Nb2V4N3 in C2 | GGA-PBEsol | unit-cell parameter a 4.982 Å | unit-cell edge length b 8.684 Å | cell length c 4.674 Å | mass per unit volume 7.094 g/cm3 | mean nearest-neighbor separation 1.997 Å | angle between the a and c axes of the conventional cell 92.17 degrees
NbTe2Br2 in P-1, +3% biaxial strain in the (001) plane | r2SCAN+D3(BJ) | unit-cell parameter a 7.000 Å | unit-cell edge length b 7.244 Å | cell length c 7.682 Å | mass per unit volume 5.503 g/cm3 | mean nearest-neighbor separation 2.765 Å | smallest first-neighbour distance of bromine 2.834 Å
TaNbNi in Ima2 | r2SCAN meta-GGA | unit-cell parameter a 4.851 Å | unit-cell edge length b 6.196 Å | cell length c 6.196 Å | mass per unit volume 11.86 g/cm3 | mean nearest-neighbor separation 2.561 Å
magnesium cyanamide in R-3m, +1% uniaxial strain along [0001] | r2SCAN meta-GGA | unit-cell parameter a 3.246 Å | cell length c 14.27 Å | mass per unit volume 2.461 g/cm3 | mean nearest-neighbor separation 1.470 Å | smallest first-neighbour distance of nitrogen 1.227 Å | longest center-to-vertex distance in the N coordination polyhedron 1.227 Å [experimental value: unstrained MgCN2 (R-3m): a = 3.273, c = 14.128 Å (powder X-ray diffraction)]
NbW5 in P-1 | r2SCAN meta-GGA | unit-cell parameter a 3.182 Å | unit-cell edge length b 5.290 Å | cell length c 6.383 Å | mass per unit volume 17.29 g/cm3 | mean nearest-neighbor separation 2.743 Å | mean bond length at the Nb site for 8-fold coordination 2.777 Å
B2NP in P-4m2 | r2SCAN meta-GGA | unit-cell parameter a 2.902 Å | cell length c 4.136 Å | mass per unit volume 3.175 g/cm3 | mean nearest-neighbor separation 1.738 Å | smallest first-neighbour distance of boron 1.688 Å | longest center-to-vertex distance in the B coordination polyhedron 1.886 Å
SrAl2PtPb in Fmm2 | r2SCAN meta-GGA | unit-cell parameter a 6.239 Å | unit-cell edge length b 6.251 Å | cell length c 11.76 Å | mass per unit volume 7.877 g/cm3 | mean nearest-neighbor separation 2.728 Å | mean bond length at the Sr site for 16-fold coordination 3.557 Å
chalcopyrite copper gallium sulfide, +1.5% biaxial strain in the (001) plane | HSE06 hybrid DFT | unit-cell parameter a 5.446 Å | cell length c 10.35 Å | mass per unit volume 4.270 g/cm3 | mean nearest-neighbor separation 2.309 Å | smallest first-neighbour distance of sulfur 2.298 Å | strain along the (001) plane normal -1.732 % [experimental value: unstrained CuGaS2 (I-42d): a = 5.36 Å (298 K); unstrained CuGaS2 (gallite, I-42d): density = 4.35 g/cm³ (calculated from X-ray cell)]
Hf3PbO8 in Immm, -3% biaxial strain in the (001) plane | r2SCAN meta-GGA | unit-cell parameter a 6.334 Å | unit-cell edge length b 6.667 Å | cell length c 6.998 Å | mass per unit volume 9.784 g/cm3 | mean nearest-neighbor separation 2.053 Å | smallest first-neighbour distance of hafnium 2.034 Å
TaMoVCrC2 in P4mm, +1% uniaxial strain along [110] | r2SCAN meta-GGA | unit-cell parameter a 3.115 Å | cell length c 7.119 Å | mass per unit volume 9.706 g/cm3 | mean nearest-neighbor separation 2.019 Å | smallest first-neighbour distance of tantalum 2.147 Å | longest center-to-vertex distance in the Ta coordination polyhedron 2.215 Å
ZrPt2SSe5 in Cm | r2SCAN+rVV10 | unit-cell parameter a 13.96 Å | unit-cell edge length b 3.704 Å | cell length c 8.043 Å | mass per unit volume 7.499 g/cm3 | mean nearest-neighbor separation 2.495 Å | angle between the a and c axes of the conventional cell 104.8 degrees
VReP2 in P-3m1 | r2SCAN meta-GGA | unit-cell parameter a 3.164 Å | cell length c 6.227 Å | mass per unit volume 9.196 g/cm3 | mean nearest-neighbor separation 2.384 Å | mean bond length at the Re site for 6-fold coordination 2.435 Å
Ca2FeCo3Si2P2 in C2, -1.2% biaxial strain in the (001) plane | r2SCAN meta-GGA | unit-cell parameter a 5.330 Å | unit-cell edge length b 9.680 Å | cell length c 5.424 Å | mass per unit volume 5.114 g/cm3 | mean nearest-neighbor separation 2.349 Å | smallest first-neighbour distance of iron 2.181 Å
Pt3TeS2Se3 in Cm | r2SCAN+D3(BJ) | unit-cell parameter a 12.37 Å | unit-cell edge length b 3.720 Å | cell length c 8.309 Å | mass per unit volume 8.888 g/cm3 | mean nearest-neighbor separation 2.471 Å | angle between the a and c axes of the conventional cell 97.90 degrees
HfZr3CN3 in Pm-3m | GGA-PBEsol | unit-cell parameter a 4.569 Å | mass per unit volume 8.814 g/cm3 | mean nearest-neighbor separation 2.284 Å
LaYC4 in Cmmm | GGA-PBEsol | unit-cell parameter a 5.341 Å | unit-cell edge length b 6.352 Å | cell length c 5.328 Å | mass per unit volume 5.068 g/cm3 | mean nearest-neighbor separation 1.707 Å
ε-tricobalt nitride, -0.75% uniaxial strain along [0001] | r2SCAN meta-GGA | unit-cell parameter a 4.547 Å | cell length c 4.244 Å | mass per unit volume 8.341 g/cm3 | mean nearest-neighbor separation 1.868 Å | smallest first-neighbour distance of cobalt 1.868 Å | longest center-to-vertex distance in the Co coordination polyhedron 1.868 Å [experimental value: unstrained Co3N (hexagonal close-packed): density = 7.92 g/cm³]
GaAl2P3 in Immm | r2SCAN meta-GGA | unit-cell parameter a 3.594 Å | unit-cell edge length b 5.053 Å | cell length c 10.81 Å | mass per unit volume 3.664 g/cm3 | mean nearest-neighbor separation 2.522 Å
ZrAgGa2 in P4/mmm, at 3 GPa | r2SCAN meta-GGA | unit-cell parameter a 4.174 Å | cell length c 3.921 Å | mass per unit volume 8.232 g/cm3 | mean nearest-neighbor separation 2.863 Å | smallest first-neighbour distance of silver 2.863 Å | longest center-to-vertex distance in the Ag coordination polyhedron 2.951 Å
silver plumbite in C2/c, +1.2% biaxial strain in the (010) plane | r2SCAN meta-GGA | unit-cell parameter a 8.772 Å | unit-cell edge length b 8.751 Å | cell length c 6.158 Å | mass per unit volume 8.496 g/cm3 | mean nearest-neighbor separation 2.129 Å | smallest first-neighbour distance of silver 2.099 Å [experimental value: Ag2PbO2 (C2/c): b = 8.704 Å (crystal structure refinement, on the paper's own axes)]
Y2ScPt6Pd3 in C2/m, +0.75% biaxial strain in the (010) plane | r2SCAN meta-GGA | unit-cell parameter a 10.08 Å | unit-cell edge length b 5.674 Å | cell length c 7.076 Å | mass per unit volume 14.06 g/cm3 | mean nearest-neighbor separation 2.821 Å | smallest first-neighbour distance of yttrium 2.838 Å
HfTa2N in P4/nmm | r2SCAN meta-GGA | unit-cell parameter a 3.290 Å | cell length c 11.16 Å | mass per unit volume 15.24 g/cm3 | mean nearest-neighbor separation 2.311 Å
C in R-3m | r2SCAN+rVV10 | unit-cell parameter a 2.455 Å | cell length c 20.50 Å | mass per unit volume 2.236 g/cm3 | mean nearest-neighbor separation 1.418 Å | smallest first-neighbour distance of carbon 1.418 Å | longest center-to-vertex distance in the C coordination polyhedron 1.418 Å [experimental value: C (phase not stated): density = 2200 kg/m³ (293 K, solid carbon)]
Zr2NbMoN4 in Pmm2 | r2SCAN meta-GGA | unit-cell parameter a 3.039 Å | unit-cell edge length b 5.562 Å | cell length c 5.272 Å | mass per unit volume 7.963 g/cm3 | mean nearest-neighbor separation 2.229 Å
ZrP in R3m | r2SCAN meta-GGA | unit-cell parameter a 3.678 Å | cell length c 19.16 Å | mass per unit volume 5.422 g/cm3 | mean nearest-neighbor separation 2.621 Å [experimental value: ZrP (α, Fm-3m): density = 5.43 g/cm³ (X-ray)]
Ba2ZrTiO6 in Fm-3m, +0.75% uniaxial strain along [111] | r2SCAN meta-GGA | unit-cell parameter a 8.201 Å | mass per unit volume 6.138 g/cm3 | mean nearest-neighbor separation 2.183 Å | smallest first-neighbour distance of zirconium 2.110 Å | longest center-to-vertex distance in the Zr coordination polyhedron 2.110 Å | mean strain normal to the load axis -0.179 %
CdSnPAs in I212121, -1% biaxial strain in the (100) plane | r2SCAN meta-GGA | unit-cell parameter a 6.068 Å | unit-cell edge length b 6.001 Å | cell length c 11.71 Å | mass per unit volume 5.250 g/cm3 | mean nearest-neighbor separation 2.561 Å | smallest first-neighbour distance of phosphorus 2.535 Å
Mg2HfZrN4 in P2/m, +2.4% biaxial strain in the (010) plane | r2SCAN meta-GGA | unit-cell parameter a 5.565 Å | unit-cell edge length b 3.167 Å | cell length c 5.663 Å | mass per unit volume 6.621 g/cm3 | mean nearest-neighbor separation 2.240 Å | smallest first-neighbour distance of zirconium 2.226 Å
TiWCoCu in Pmmm, +2% uniaxial strain along [001] | r2SCAN meta-GGA | unit-cell parameter a 3.511 Å | unit-cell edge length b 3.758 Å | cell length c 4.012 Å | mass per unit volume 11.11 g/cm3 | mean nearest-neighbor separation 2.571 Å | smallest first-neighbour distance of titanium 2.571 Å
In6NP4As in P3m1 | r2SCAN meta-GGA | unit-cell parameter a 4.098 Å | cell length c 20.15 Å | mass per unit volume 5.110 g/cm3 | mean nearest-neighbor separation 2.468 Å
LaPdZnGe2 in I-4m2, +1% biaxial strain in the (110) plane | r2SCAN meta-GGA | unit-cell parameter a 4.268 Å | cell length c 10.73 Å | mass per unit volume 7.744 g/cm3 | mean nearest-neighbor separation 2.691 Å | smallest first-neighbour distance of lanthanum 3.249 Å | longest center-to-vertex distance in the La coordination polyhedron 3.429 Å
RbAgF6 in R-3m, at 1.5 GPa | r2SCAN meta-GGA | unit-cell parameter a 7.589 Å | cell length c 7.319 Å | mass per unit volume 4.194 g/cm3 | mean nearest-neighbor separation 2.010 Å | Rb-site bond length averaged over the 12 nearest neighbours 2.911 Å